{"formula": "orthorhombic Ag3PS4 (silver orthothiophosphate)", "sg": "Pmn2_1", "case": "biaxially strained by +1.5% in the (001) plane, cell otherwise fixed", "xc": "HSE06", "min. optical phonon freq. at Γ (imag. as negative) [cm-1]": 28.31}
{"formula": "Al5C3N", "sg": "P63mc", "case": "+1% biaxial strain in the (0001) plane", "xc": "r2SCAN", "cell volume per atom [A^3/atom]": 11.5, "experiment": "unstrained Al5C3N (P63mc): volume 11.22 Å³/atom (diffraction)"}
{"formula": "tetragonal LiAgGa2Se4 (lithium silver gallium selenide)", "sg": "I-42m", "xc": "PBEsol", "second-order elastic constant C33 [GPa]": 67.84, "second-order elastic constant C44 [GPa]": 20.29, "νH": 0.335, "longitudinal sound speed in the polycrystalline material [km s⁻¹]": 3.812, "transverse sound velocity vt of the polycrystalline aggregate [km s⁻¹]": 1.901, "elastic Debye temperature θD [K]": 221.8}
{"formula": "tetragonal silicon(IV) sulfide", "case": "(100)-plane biaxial strain: -1.6%", "xc": "PBEsol on HSE06 bands + spin-orbit coupling", "300 K electron mobility averaged over x, y and z [cm² V⁻¹ s⁻¹]": 141.2, "electron mobility at room temperature averaged over directions in the strained plane [cm² V⁻¹ s⁻¹]": 147.0, "electron mobility μe normal to the strain plane at room temperature [cm² V⁻¹ s⁻¹]": 129.6, "orientation-averaged mobility of holes at room temperature [cm² V⁻¹ s⁻¹]": 29.16, "mean mobility of holes parallel to the strained plane at room temperature [cm² V⁻¹ s⁻¹]": 33.23, "mobility of holes along the normal to the strained plane at room temperature [cm² V⁻¹ s⁻¹]": 21.00}
{"formula": "trigonal Sn3S2Se4", "sg": "P-3m1", "xc": "LDA", "computed lowest direct band-gap energy E_dir [eV]": 0.817}
{"formula": "trigonal WMoC (tungsten molybdenum carbide)", "sg": "P-3m1", "xc": "r2SCAN+SOC", "electronic density of states near the Fermi level (within about 0.2 eV) [states/eV per atom]": 0.465}
{"formula": "tetragonal MgGeN2 (magnesium germanium nitride)", "sg": "I-42d", "xc": "r2SCAN", "ΔHf [eV atom⁻¹]": -0.71}
{"formula": "rhombohedral ordered In0.2Ga0.8P0.4As0.6", "sg": "R3m", "case": "pressure: 1 GPa", "xc": "PET-OMAD-S (machine-learned potential)", "remark": "without LO-TO splitting", "highest Γ-point phonon frequency [cm-1]": 367}
{"formula": "LaRhNiGa2", "sg": "I-4m2", "xc": "rVV10", "electronic density of states near the Fermi level (within about 0.2 eV) [states/eV per atom]": 0.762}
{"formula": "omega-phase titanium", "case": "uniaxially strained by -0.75% along [0001]", "xc": "GFN1-xTB (tight binding)", "strain-induced change in total energy [meV/atom]": 0.261, "uniaxial stress σ (positive in tension) [GPa]": -1.611}
{"formula": "Ag2AlGaO4", "sg": "P-3m1", "case": "1 + 1 superlattice", "xc": "TASK", "remark": "doubtful", "directionally averaged hole effective mass (harmonic mean) [mₑ]": 2.265}
{"formula": "TaRhP", "sg": "P-62m", "xc": "PBEsol", "min. optical phonon freq. at Γ (imag. as negative) [cm-1]": 108.1}
{"formula": "orthorhombic WTiNb2C4 (tungsten titanium niobium carbide)", "sg": "Pmm2", "xc": "SevenNet-0 (machine-learned potential)", "remark": "without LO-TO splitting", "highest Γ-point phonon frequency [cm-1]": 638}
{"formula": "orthorhombic Ca-Ag-Ga compound CaAg3Ga2", "sg": "Cmmm", "case": "(001)-plane biaxial strain: -2%", "xc": "PBEsol", "remark": "doubtful", "strain-induced change in total energy [meV/atom]": 7.176}
{"formula": "orthorhombic BiAuOTe", "sg": "Cmme", "case": "pressure: 3 GPa", "xc": "r2SCAN", "remark": "without LO-TO splitting", "highest Γ-point phonon frequency [cm-1]": 383}
{"formula": "tetragonal Ca4ZnO5 (calcium zinc oxide)", "sg": "I4", "xc": "r2SCAN", "remark": "without LO-TO splitting", "highest Γ-point phonon frequency [cm-1]": 453}
{"formula": "ilmenite CdSnO3", "sg": "R-3", "case": "-1.2% biaxial strain in the (10-10) plane", "xc": "r2SCAN", "strain-induced change in total energy [meV/atom]": 2.585, "mean biaxial stress (tension positive) [GPa]": -2.665}
{"formula": "Pd2CuSn4", "sg": "R-3m", "case": "at 3 GPa", "xc": "PBEsol", "electronic density of states near the Fermi level (within about 0.2 eV) [states/eV per atom]": 0.352}
{"formula": "W2Mo2Al3Pt", "sg": "Cmm2", "xc": "HSE06", "computed band gap [eV]": 0.00}
{"formula": "monoclinic ordered Ti2Mo0.5W0.5Al3", "sg": "C2/m", "case": "uniaxially strained by -0.8% along [010]", "xc": "EAM (force field)", "remark": "without LO-TO splitting", "highest Γ-point phonon frequency [cm-1]": 293}
{"formula": "Ba2Sc2O5", "sg": "C2/m", "xc": "MACE-MPA-0 (machine-learned potential)", "K0 [GPa]": 75}
{"formula": "trigonal Ga3N2As", "sg": "P3m1", "xc": "MACE-MPA-0 (machine-learned potential)", "remark": "without LO-TO splitting", "highest Γ-point phonon frequency [cm-1]": 611}
{"formula": "orthorhombic ordered CaS0.25Se0.75", "sg": "Cmmm", "case": "biaxially strained by -3.6% in the (001) plane, cell otherwise fixed", "xc": "PBEsol", "strain-induced change in total energy [meV/atom]": 28.59, "mean biaxial stress (tension positive) [GPa]": -5.640}
{"formula": "tetragonal Rh-Cu compound RhCu", "sg": "P4/nmm", "xc": "TM", "ΔHf [eV atom⁻¹]": 0.04}